Calculated properties

| Compound | Space group | Case | Theory | Volume [Å³/atom] | expt. |
|---|---|---|---|---|---|
| AuAg2Pd3 | Amm2 | - | DFT-LDA | 15.2 | - |
| Ge7Si9 | Pm | under biaxial strain of -2.4% in the (010) plane | GGA-PBEsol | 20.6 | - |
| FeMo | Pm-3m | - | revPBE | 14.0 | - |
| In2TeS | Fmmm | under biaxial strain of +1% in the (001) plane | rSCAN | 30.6 | - |
| MgZnO2 | Cmmm | - | DFT-LDA | 12.0 | - |
| CsCl-type LaHg | - | - | PBE+D3 | 28.7 | volume 28.25 Å³/atom (diffraction) |
| YSc2AlN4 | Cmme | - | PET-OMAD-S (machine-learned potential) | 11.4 | - |
| hexagonal lithium peroxide | - | - | GGA-PBEsol | 8.2 | volume 8.47 Å³/atom (diffraction) |